Relaxed structures from a DFT study of interstitial Ni in As2Se3 (P21/c)

They can include metastable forms and reference structures, such as a clean host or a free molecule. Learned potentials proposed many of the starting structures, and made any amorphous part.

A periodic cell (As24NiSe36, net moment 2 μB), relaxed in HSE06 with forces of up to 0.10 eV/Å left:
61
Lattice="0 9.9959 0 0.1042 0 12.0943 12.9675 0 0.0064" pbc="T T T"
As 3.895 6.726 0.13
As 12.392 6.758 0.146
As 8.145 6.746 0.158
Se 2.17 1.835 1.164
Se 0.175 8.771 1.194
Se 4.471 8.76 1.196
Se 8.757 8.809 1.181
Se 6.226 1.972 1.417
Se 10.558 2.143 1.523
Se 2.188 5.877 1.702
Se 6.63 5.918 1.868
Se 10.889 5.973 1.878
Ni 2.504 3.608 2.663
As 1.716 7.966 2.863
As 6.052 8.021 2.862
As 10.319 8.084 2.862
As 4.881 2.935 3.162
As 9.026 3.023 3.192
As 0.258 3.622 3.581
Se 12.871 1.331 4.142
Se 4.188 0.888 4.189
Se 8.498 0.9 4.171
Se 0.316 7.039 4.603
Se 4.663 7.038 4.591
Se 8.946 7.08 4.591
Se 6.352 3.768 4.878
Se 10.382 3.831 4.991
Se 2.225 3.97 5.013
As 7.051 1.733 5.929
As 2.731 1.796 5.899
As 11.274 1.798 5.901
As 6.061 8.228 6.197
As 1.698 8.259 6.224
As 10.335 8.259 6.214
Se 6.692 6.177 7.227
Se 11.012 6.21 7.229
Se 2.359 6.239 7.289
Se 4.209 2.883 7.491
Se 8.46 2.953 7.486
Se 12.668 2.979 7.512
Se 0.162 9.078 7.899
Se 4.54 9.072 7.886
Se 8.819 9.052 7.925
As 8.253 6.93 8.899
As 3.969 6.973 8.904
As 12.544 6.979 8.917
As 2.841 1.858 9.201
As 7.067 1.951 9.244
As 11.33 1.983 9.272
Se 2.263 3.964 10.169
Se 6.464 4.04 10.229
Se 10.787 4.084 10.284
Se 6.863 7.926 10.625
Se 11.137 7.98 10.628
Se 2.591 7.919 10.653
Se 4.51 1.076 10.754
Se 8.633 1.214 10.937
Se 12.935 1.176 10.871
As 0.783 3.14 11.945
As 4.897 3.122 11.882
As 9.255 3.267 11.971

A periodic cell (As24NiSe36), relaxed in HSE06:
61
Lattice="0 9.9959 0 0.1042 0 12.0943 12.9675 0 0.0064" pbc="T T T"
As 3.861 6.74 0.133
As 12.437 6.783 0.127
As 8.138 6.76 0.15
Se 0.186 8.786 1.205
Se 4.453 8.77 1.206
Se 8.771 8.806 1.188
Se 1.873 2.117 1.364
Se 6.184 2.048 1.471
Se 10.543 2.093 1.481
Se 2.203 5.868 1.724
Se 10.932 5.973 1.847
Se 6.63 5.934 1.861
Ni 2.641 3.796 2.793
As 1.724 7.966 2.873
As 6.035 8.027 2.866
As 10.343 8.066 2.856
As 4.768 2.949 3.21
As 9.137 3.055 3.209
As 0.483 3.215 3.23
Se 4.198 0.86 4.245
Se 8.537 0.941 4.175
Se 0.048 1.01 4.185
Se 0.32 7.021 4.596
Se 4.657 7.02 4.588
Se 8.97 7.046 4.575
Se 6.308 3.786 4.869
Se 10.671 3.791 4.9
Se 2.088 3.877 5.031
As 2.729 1.734 5.947
As 7.023 1.744 5.887
As 11.43 1.735 5.857
As 1.709 8.247 6.199
As 6.043 8.219 6.196
As 10.346 8.234 6.2
Se 6.694 6.174 7.228
Se 11.013 6.198 7.24
Se 2.373 6.223 7.259
Se 4.17 2.893 7.541
Se 8.417 2.927 7.501
Se 12.745 2.947 7.518
Se 8.819 9.046 7.896
Se 0.183 9.079 7.885
Se 4.541 9.051 7.904
As 8.252 6.94 8.896
As 3.96 6.951 8.903
As 12.561 6.987 8.904
As 2.761 1.918 9.242
As 7.037 1.933 9.245
As 11.346 1.958 9.233
Se 6.456 4.038 10.234
Se 2.2 4.055 10.16
Se 10.74 4.062 10.212
Se 2.58 7.94 10.633
Se 6.86 7.939 10.617
Se 11.171 8.004 10.618
Se 4.309 1.162 10.918
Se 8.602 1.199 10.93
Se 12.92 1.249 10.916
As 0.627 3.322 11.85
As 4.914 3.227 11.927
As 9.25 3.248 11.946

A periodic cell (As24NiSe36, charge -1, net moment 1 μB), relaxed in HSE06 with forces of up to 0.13 eV/Å left:
61
Lattice="0 9.9959 0 0.1042 0 12.0943 12.9675 0 0.0064" pbc="T T T"
As 4.007 6.822 0.16
As 8.187 6.777 0.177
As 12.428 6.968 0.154
Se 8.842 8.825 1.209
Se 4.592 8.887 1.235
Se 0.13 8.969 1.299
Se 6.206 2.169 1.449
Se 1.958 2.084 1.512
Se 10.533 2.072 1.503
Se 2.315 6.044 1.743
Se 6.657 5.982 1.876
Se 11.023 5.975 1.852
As 10.384 8.047 2.892
As 6.113 8.087 2.908
As 1.73 8.172 2.867
As 0.567 3.05 3.228
As 9.135 3.038 3.235
As 4.834 3.096 3.193
Se 4.3 0.967 4.15
Se 8.551 0.941 4.232
Se 12.886 0.956 4.22
Se 0.401 7.044 4.558
Se 9.023 6.985 4.589
Se 4.69 7.073 4.577
Se 2.094 3.79 4.93
Se 6.406 3.838 4.875
Se 10.714 3.807 4.888
As 2.784 1.716 5.893
As 7.005 1.791 5.921
As 11.38 1.774 5.937
As 1.742 8.231 6.208
As 6.113 8.187 6.198
As 10.405 8.167 6.208
Se 11.075 6.127 7.249
Se 6.705 6.135 7.269
Se 2.399 6.217 7.298
Se 4.143 2.785 7.553
Se 8.41 2.935 7.552
Se 12.812 2.877 7.56
Se 4.515 9.186 7.828
Se 8.882 8.993 7.9
Se 0.178 9.06 7.866
As 8.282 6.895 8.907
As 12.587 6.973 8.917
As 4.002 7.093 8.872
As 2.823 1.471 9.15
As 11.431 1.874 9.292
As 6.987 1.96 9.275
Se 10.849 3.998 10.267
Se 6.396 4.076 10.252
Se 2.212 4.135 10.404
Se 6.931 7.962 10.632
Se 11.118 7.986 10.571
Se 2.669 8.098 10.66
Se 12.992 1.138 10.921
Se 4.368 1.158 10.881
Se 8.573 1.235 10.949
Ni 1.583 6.083 11.516
As 0.67 3.268 11.949
As 4.806 3.305 11.93
As 9.282 3.264 11.96

A periodic cell (As24NiSe36, charge +1, net moment 1 μB), relaxed in HSE06 with forces of up to 0.11 eV/Å left:
61
Lattice="0 9.9959 0 0.1042 0 12.0943 12.9675 0 0.0064" pbc="T T T"
As 3.859 6.751 0.171
As 8.147 6.772 0.17
As 12.471 6.761 0.175
Se 0.171 8.811 1.176
Se 4.527 8.8 1.196
Se 8.743 8.834 1.204
Se 1.865 2.061 1.449
Se 6.159 2.087 1.445
Se 10.486 2.088 1.476
Se 2.327 5.941 1.859
Se 6.633 5.897 1.864
Se 10.932 5.978 1.874
As 1.735 8.046 2.838
As 6.093 8.008 2.838
As 10.348 8.089 2.848
As 4.688 3.033 3.11
As 0.464 3.056 3.159
As 9.149 3.141 3.188
Se 4.186 0.94 4.158
Se 12.872 0.958 4.178
Se 8.422 1.072 4.177
Se 0.371 7.027 4.572
Se 4.619 7.113 4.637
Se 8.982 7.085 4.58
Se 6.212 3.905 4.814
Se 2.047 3.796 4.864
Se 10.725 3.833 4.862
As 2.66 1.718 5.862
As 11.345 1.772 5.877
As 6.947 1.861 5.91
Ni 4.37 5.016 6.043
As 1.793 8.171 6.172
As 6.08 8.312 6.221
As 10.37 8.259 6.202
Se 6.692 6.237 7.223
Se 10.979 6.204 7.234
Se 2.529 6.129 7.273
Se 4.12 2.918 7.447
Se 12.724 2.942 7.508
Se 8.369 3.002 7.513
Se 0.317 8.954 7.907
Se 4.553 9.088 7.927
Se 8.84 9.057 7.907
As 12.559 6.887 8.907
As 8.272 6.97 8.933
As 4.052 6.998 8.979
As 11.362 1.937 9.242
As 2.644 2.019 9.243
As 7.004 1.984 9.247
Se 10.774 4.043 10.224
Se 2.107 4.126 10.225
Se 6.413 4.089 10.227
Se 2.58 7.944 10.644
Se 11.22 7.939 10.618
Se 6.875 7.97 10.644
Se 4.21 1.238 10.889
Se 8.568 1.222 10.91
Se 12.964 1.197 10.89
As 0.592 3.257 11.921
As 4.883 3.281 11.918
As 9.232 3.27 11.924

A periodic cell (As24NiSe36), relaxed in DD-RSH-CAM with forces of up to 0.13 eV/Å left:
61
Lattice="0 9.9959 0 0.1042 0 12.0943 12.9675 0 0.0064" pbc="T T T"
As 3.83 6.789 0.144
As 8.148 6.736 0.162
As 12.446 6.777 0.164
Se 2.135 1.878 1.101
Se 0.112 8.835 1.18
Se 4.51 8.82 1.177
Se 8.784 8.791 1.181
Se 6.205 2.004 1.417
Se 10.552 2.099 1.499
Se 2.266 6.003 1.818
Se 6.614 5.931 1.861
Se 10.942 5.955 1.879
Ni 2.506 3.264 2.828
As 1.691 8.106 2.843
As 6.05 8.036 2.854
As 10.346 8.056 2.861
As 4.862 2.856 3.19
As 9.068 3.029 3.18
As 0.335 3.34 3.463
Se 8.485 0.917 4.159
Se 12.883 1.141 4.235
Se 4.205 0.838 4.283
Se 0.34 7.099 4.588
Se 4.646 7.066 4.579
Se 8.97 7.051 4.587
Se 6.324 3.778 4.846
Se 10.464 3.798 4.961
Se 2.112 3.947 5.029
As 7.048 1.755 5.919
As 11.247 1.754 5.917
As 2.739 1.805 5.96
As 6.058 8.231 6.191
As 10.357 8.233 6.207
As 1.699 8.308 6.22
Se 6.67 6.178 7.225
Se 11.042 6.192 7.226
Se 2.388 6.281 7.258
Se 4.22 2.942 7.493
Se 8.448 2.972 7.484
Se 12.648 2.957 7.505
Se 8.836 9.029 7.913
Se 0.162 9.088 7.914
Se 4.57 9.098 7.897
As 8.254 6.916 8.887
As 3.95 7.014 8.917
As 12.575 6.972 8.91
As 2.831 1.917 9.187
As 7.046 1.964 9.236
As 11.315 1.971 9.268
Se 2.243 4.029 10.125
Se 6.46 4.051 10.238
Se 10.749 4.073 10.262
Se 6.886 7.92 10.621
Se 11.164 7.947 10.626
Se 2.556 7.99 10.637
Se 4.476 1.119 10.75
Se 8.595 1.202 10.932
Se 12.939 1.218 10.862
As 0.77 3.208 11.899
As 4.868 3.163 11.883
As 9.246 3.248 11.964

A periodic cell (As24NiSe36, net moment 2 μB), relaxed in DD-RSH-CAM with forces of up to 0.13 eV/Å left:
61
Lattice="0 9.9959 0 0.1042 0 12.0943 12.9675 0 0.0064" pbc="T T T"
As 3.9 6.739 0.114
As 12.378 6.743 0.147
As 8.153 6.748 0.161
Se 2.227 1.763 1.062
Se 0.172 8.753 1.196
Se 4.482 8.762 1.2
Se 8.758 8.812 1.185
Se 6.248 1.952 1.417
Se 10.569 2.16 1.534
Se 2.182 5.864 1.653
Se 6.632 5.918 1.866
Se 10.875 5.969 1.883
Ni 2.469 3.533 2.674
As 1.714 7.94 2.858
As 6.056 8.018 2.865
As 10.316 8.082 2.865
As 4.933 2.886 3.171
As 9.015 3.024 3.192
As 0.207 3.689 3.62
Se 12.834 1.396 4.135
Se 4.155 0.876 4.189
Se 8.481 0.897 4.163
Se 0.316 7.036 4.607
Se 4.668 7.04 4.596
Se 8.944 7.085 4.596
Se 6.348 3.753 4.877
Se 10.318 3.83 5.018
Se 2.187 4.025 5.093
As 7.071 1.727 5.949
As 2.707 1.834 5.897
As 11.23 1.803 5.912
As 6.066 8.235 6.196
As 1.695 8.27 6.229
As 10.341 8.261 6.216
Se 6.685 6.186 7.232
Se 11.016 6.206 7.224
Se 2.373 6.261 7.303
Se 4.233 2.878 7.476
Se 8.474 2.97 7.478
Se 12.635 2.983 7.516
Se 0.152 9.079 7.901
Se 4.549 9.097 7.877
Se 8.823 9.051 7.928
As 8.255 6.93 8.902
As 3.976 7.008 8.911
As 12.541 6.977 8.917
As 2.887 1.839 9.189
As 7.072 1.96 9.244
As 11.314 1.984 9.279
Se 2.29 3.944 10.14
Se 6.46 4.042 10.228
Se 10.788 4.083 10.299
Se 6.873 7.933 10.63
Se 11.132 7.974 10.63
Se 4.586 1.069 10.721
Se 2.595 7.945 10.656
Se 8.629 1.22 10.95
Se 12.934 1.16 10.85
As 0.821 3.108 11.921
As 4.891 3.108 11.883
As 9.254 3.274 11.983

A periodic cell (As24NiSe36, charge -2), relaxed in DD-RSH-CAM with forces of up to 0.15 eV/Å left:
61
Lattice="0 9.9959 0 0.1042 0 12.0943 12.9675 0 0.0064" pbc="T T T"
As 3.835 6.732 0.136
As 12.413 6.658 0.129
As 8.326 6.714 0.178
Ni 11.267 3.761 0.282
Se 4.532 8.769 1.147
Se 0.073 8.802 1.155
Se 8.809 8.859 1.222
Se 1.926 2.017 1.477
Se 6.237 2.043 1.458
Se 10.559 1.893 1.588
Se 10.939 5.748 1.685
Se 6.731 5.927 1.841
Se 2.268 5.973 1.819
As 6.135 8.046 2.804
As 1.649 8.1 2.777
As 10.34 8.442 2.936
As 0.508 3.027 3.175
As 4.851 3.055 3.175
As 9.216 2.929 3.255
Se 12.978 0.924 4.214
Se 4.266 0.965 4.194
Se 8.611 0.856 4.305
Se 0.301 7.086 4.527
Se 4.727 7.064 4.534
Se 8.976 7.177 4.537
Se 2.095 3.833 4.808
Se 6.388 3.846 4.839
Se 10.796 3.784 4.868
As 2.723 1.801 5.879
As 7.028 1.812 5.92
As 11.459 1.753 5.908
As 1.725 8.209 6.146
As 6.122 8.204 6.177
As 10.329 8.288 6.177
Se 2.407 6.177 7.192
Se 6.715 6.159 7.232
Se 10.993 6.218 7.165
Se 12.868 2.942 7.477
Se 4.104 2.968 7.512
Se 8.445 2.963 7.517
Se 0.224 9.031 7.862
Se 4.564 9.044 7.857
Se 8.814 9.041 7.923
As 3.971 6.949 8.854
As 8.287 6.923 8.911
As 12.531 6.929 8.864
As 2.726 1.933 9.216
As 11.412 1.94 9.156
As 7.169 1.88 9.259
Se 10.924 4.155 10.088
Se 2.099 4.016 10.243
Se 6.421 3.975 10.177
Se 2.576 7.913 10.589
Se 11.15 7.902 10.582
Se 6.933 7.863 10.661
Se 12.946 1.056 10.763
Se 4.274 1.162 10.892
Se 8.819 1.257 10.865
As 0.617 3.061 11.907
As 4.954 3.203 11.919
As 9.277 3.397 11.923

A periodic cell (As24NiSe36, charge -2), relaxed in DD-RSH-CAM with forces of up to 0.16 eV/Å left:
61
Lattice="0 9.9959 0 0.1042 0 12.0943 12.9675 0 0.0064" pbc="T T T"
As 3.844 6.739 0.129
As 12.433 6.719 0.127
As 8.332 6.715 0.176
Ni 11.402 3.867 0.423
Se 4.547 8.769 1.146
Se 0.102 8.84 1.152
Se 8.768 8.867 1.207
Se 1.971 1.987 1.494
Se 6.237 2.038 1.462
Se 10.557 1.807 1.644
Se 10.958 5.834 1.713
Se 6.743 5.915 1.842
Se 2.268 5.974 1.803
As 6.146 8.033 2.803
As 1.666 8.098 2.774
As 10.297 8.541 2.951
As 0.527 2.99 3.178
As 4.847 3.056 3.173
As 9.202 2.832 3.28
Se 0.038 0.894 4.239
Se 4.249 0.963 4.183
Se 8.579 0.768 4.376
Se 0.298 7.093 4.513
Se 4.731 7.061 4.536
Se 8.981 7.196 4.521
Se 2.087 3.833 4.819
Se 6.375 3.842 4.838
Se 10.791 3.764 4.852
As 11.474 1.747 5.914
As 2.723 1.798 5.881
As 6.985 1.798 5.925
As 1.717 8.21 6.143
As 6.134 8.201 6.17
As 10.316 8.308 6.172
Se 2.406 6.178 7.193
Se 6.727 6.157 7.227
Se 10.975 6.225 7.16
Se 4.11 2.972 7.514
Se 8.4 2.956 7.511
Se 12.876 2.968 7.474
Se 0.218 9.034 7.846
Se 4.572 9.054 7.843
Se 8.801 9.051 7.916
As 3.981 6.958 8.839
As 8.299 6.923 8.902
As 12.509 6.927 8.857
As 11.42 1.987 9.149
As 2.736 1.918 9.206
As 7.079 1.901 9.223
Se 10.873 4.179 10.074
Se 2.135 4.014 10.233
Se 6.41 3.995 10.186
Se 2.592 7.92 10.578
Se 11.14 7.922 10.577
Se 12.925 1.048 10.749
Se 6.932 7.849 10.65
Se 8.743 1.237 10.827
Se 4.289 1.157 10.886
As 0.696 3.018 11.899
As 4.95 3.199 11.925
As 9.269 3.313 11.866

A periodic cell (As24NiSe36, charge +1, atomic moments summing to 0.9 μB), relaxed in r2SCAN+rVV10:
61
Lattice="0 9.9959 0 0.1042 0 12.0943 12.9675 0 0.0064" pbc="T T T"
As 8.151 6.764 0.149
As 3.857 6.744 0.159
As 12.478 6.754 0.16
Se 0.18 8.815 1.168
Se 4.537 8.798 1.195
Se 8.741 8.832 1.206
Se 6.174 2.067 1.449
Se 1.876 2.036 1.453
Se 10.501 2.065 1.476
Se 2.327 5.918 1.864
Se 6.64 5.876 1.861
Se 10.938 5.96 1.874
As 6.106 7.995 2.846
As 1.736 8.039 2.851
As 10.354 8.082 2.863
As 4.665 3.012 3.102
As 0.451 3.05 3.154
As 9.135 3.132 3.179
Se 4.181 0.896 4.152
Se 12.875 0.932 4.182
Se 8.407 1.045 4.176
Se 0.35 7.006 4.581
Se 8.965 7.062 4.586
Se 4.588 7.059 4.652
Se 6.182 3.933 4.821
Se 2.064 3.821 4.859
Se 10.711 3.832 4.863
As 2.671 1.73 5.864
As 11.344 1.765 5.889
As 6.94 1.858 5.922
Ni 4.369 5.014 6.041
As 1.8 8.171 6.165
As 6.069 8.3 6.223
As 10.362 8.261 6.204
Se 6.674 6.208 7.227
Se 10.996 6.193 7.23
Se 2.559 6.097 7.265
Se 4.152 2.971 7.434
Se 8.39 3.023 7.505
Se 12.742 2.965 7.507
Se 0.331 8.984 7.909
Se 4.559 9.136 7.934
Se 8.832 9.098 7.91
As 12.572 6.897 8.913
As 8.288 6.98 8.932
As 4.075 7.02 8.985
As 11.353 1.945 9.23
As 2.634 2.036 9.24
As 7.004 1.992 9.236
Se 6.415 4.113 10.223
Se 10.77 4.067 10.219
Se 2.098 4.155 10.226
Se 2.565 7.965 10.636
Se 6.865 7.994 10.634
Se 11.206 7.962 10.617
Se 4.202 1.234 10.892
Se 8.558 1.213 10.919
Se 12.967 1.196 10.887
As 0.587 3.264 11.938
As 4.883 3.289 11.927
As 9.229 3.274 11.933
